First-principles data

When wurtzite magnesium telluride in P63mc, no. 186 is calculated with r2SCAN+rVV10, the cell volume per atom is 33.4 Å3/atom. Experiment gives MgTe (P63mc) a volume of 32.42 Å³/atom (diffraction).

We ran r2SCAN on Ti5Fe7Sb4 in P-43m, no. 215 and found that its cell volume per atom is 14.4 Å3/atom.

We ran r2SCAN on PtCu6 in R-3m and found that its cell volume per atom is 12.1 Å3/atom.

We ran r2SCAN on Y2Bi5Ga2O11 in Aem2, no. 39 and found that its cell volume per atom is 16.7 Å3/atom.

We ran HSE06 on LiZn2GeO3N in Pmn21, no. 31 and found that its cell volume per atom is 11.6 Å3/atom.

We ran rev-vdW-DF2 on tungsten diphosphide in Cmce, no. 64 and found that its cell volume per atom is 15.5 Å3/atom. As measured, WP2 (Cmc21) has a volume of 14.64 Å³/atom (diffraction).

When W3O5(PO4)2 in P-1, no. 2 is calculated with r2SCAN+rVV10, the cell volume per atom is 13.8 Å3/atom. In experiments on W3O5(PO4)2 (Pnma), the volume is 13.77 Å³/atom (diffraction).

When PbThMo10Re2Se4S12 in P-1, no. 2 is calculated with r2SCAN, the cell volume per atom is 19.2 Å3/atom.

We ran r2SCAN on barium bismuthate in Pm-3m, no. 221 and found that its cell volume per atom is 16.7 Å3/atom. As measured, BaBiO3 (C2/m) has a volume of 16.35 Å³/atom (diffraction).

When La3Au3Bi4 in I-43d, no. 220 is calculated with HSE06, the cell volume per atom is 27.8 Å3/atom.

When InCrO3 in R-3 is calculated with r2SCAN, the cell volume per atom is 11.2 Å3/atom.

We ran HSE06 on RbAlSi7P2 in P21/m, no. 11 and found that its cell volume per atom is 21.6 Å3/atom.

When Zr8Al4C11 in R-3m, no. 166 is calculated with r2SCAN, the cell volume per atom is 12.6 Å3/atom.

When RbNaNb2Se4 in P63/mmc, no. 194 is calculated with r2SCAN+rVV10, the cell volume per atom is 21.9 Å3/atom.

When Co6Ni9Ga in R-3m, no. 166 is calculated with r2SCAN, the cell volume per atom is 10.8 Å3/atom.

We ran r2SCAN on LaAu3In2 in P63/mmc, no. 194 and found that its cell volume per atom is 22.6 Å3/atom.

When Cs2Li2TiO4 in P-1, no. 2 is calculated with HSE06, the cell volume per atom is 17.3 Å3/atom.

When hexagonal lithium peroxide is calculated with r2SCAN, the cell volume per atom is 8.0 Å3/atom. Measurements on it find a volume of 8.47 Å³/atom (diffraction).

We ran r2SCAN on HgTa2O6 in Pnma, no. 62 and found that its cell volume per atom is 13.3 Å3/atom.

We ran HSE06 on rutile-type iridium oxide and found that its cell volume per atom is 10.6 Å3/atom. As measured, it has a volume of 10.68 Å³/atom (diffraction).

When silica in R-3c, no. 167 is calculated with r2SCAN, the cell volume per atom is 11.7 Å3/atom. When SiO2 (P3221) is measured, the volume is 13.03 Å³/atom (diffraction).

When MgBe4Se5 in I-4, no. 82 is calculated with r2SCAN, the cell volume per atom is 18.8 Å3/atom.

When MgGa2GeN4 in R-3 is calculated with r2SCAN, the cell volume per atom is 17.2 Å3/atom.

We ran HSE06+D3 on Pb2Bi2Te3Se2 in P-3m1, no. 164 and found that its cell volume per atom is 30.3 Å3/atom.

When RhAsSe in Pbca, no. 61 is calculated with r2SCAN+rVV10, the cell volume per atom is 17.8 Å3/atom.

We ran r2SCAN on Sb2O3F3 in R32, no. 155 and found that its cell volume per atom is 14.4 Å3/atom.

When PbSn3O8 in P2, no. 3 is calculated with r2SCAN+rVV10, the cell volume per atom is 12.2 Å3/atom.

We ran r2SCAN+U on Ba2Sr4PbFe4O10Cl6 in P4/mmm, no. 123 and found that its cell volume per atom is 18.5 Å3/atom.

We ran r2SCAN on Mg6Pd3Sn in Cmmm, no. 65 and found that its cell volume per atom is 19.3 Å3/atom.

When Al19CrO30 in P1 is calculated with r2SCAN+U, the cell volume per atom is 8.6 Å3/atom.

We ran r2SCAN on Ba3LaTi4O12 in R32, no. 155 and found that its cell volume per atom is 12.6 Å3/atom.

We ran HSE06 on Cd2SnSiAs4 in I-4, no. 82 and found that its cell volume per atom is 26.1 Å3/atom.